KAsF6 (#148) / hybrid DFT (HSE06) / computed direct gap Eg,dir: 7.606 eV
Sc4InB2N7 (#8), ε_biax = +1% in the (001) plane, all other strains zero / DFT (PBE) / effective mass of electrons: 0.67 m₀
hexagonal La2O3 / DFT (r2SCAN) (remark: doubtful: it includes the strain energy of another functional's geometry) / formation energy per atom: -3.68 eV per atom; vs lab value: formation enthalpy -1793.7 kJ/mol (A-type, 298 K)
ZnSnO3 (#13) / DFT (PBE) / mean atomic volume: 11.7 Å3/atom
HgIn (#166) / DFT (PBEsol) / lowest zone-center optical phonon frequency (negative if imaginary): 64.15 cm⁻¹
GeBi2S2Te2 (#160) / rVV10 / mean atomic volume: 29.3 Å3/atom
NaCl-type MgTe, under 3 GPa / MACE-MPA-0 (machine-learned potential) / mean atomic volume: 25.2 Å3/atom; vs lab value: MgTe (P63mc) at ambient pressure: volume 32.42 Å³/atom (diffraction)
TiSi3O8 (C2/m), +2.25% biaxial strain in the (010) plane / DFT (PBE) / computed direct gap Eg,dir: 1.926 eV
VCoSi (Pnma) / DFT (PBE) / mass density: 6.344 g/cc / mean nearest-neighbor separation: 2.334 Å / unit cell dimension a: 5.959 Å / unit-cell parameter b: 3.551 Å / lattice parameter c: 6.826 Å / avg. NN distance at the V site (16 neighbors): 2.803 Å; vs lab value: a = 5.941 Å (powder, Guinier X-ray diffraction, on the paper's own axes)
Sr2TiNbO6 (#87), ε_biax = +3% in the (001) plane, all other strains zero / r²SCAN+rVV10 / computed band gap Eg: 0.00 eV
fcc Cu / EAM (force field) / arithmetic mean of the Voigt and Reuss shear moduli: 47.95 GPa / aggregate Young's modulus Y (VRH): 128.9 GPa / second-order elastic constant C11: 170.0 GPa / second-order elastic constant C12: 121.8 GPa / second-order elastic constant C44: 75.78 GPa / νH: 0.344; vs lab value: shear modulus 44 GPa (approximate), Young's modulus 125 GPa (annealed), C11 166.1 GPa (fcc, single crystal, 298 K, adiabatic), C12 122.1 GPa (fcc), C44 75.4 GPa (single crystal, 298 K, adiabatic), Poisson's ratio 0.36 (>99.95% purity)
La2TiGaO6 (#123) / r²SCAN+D3(BJ)-ATM (remark: doubtful) / spin polarization near the Fermi level: 69.00 %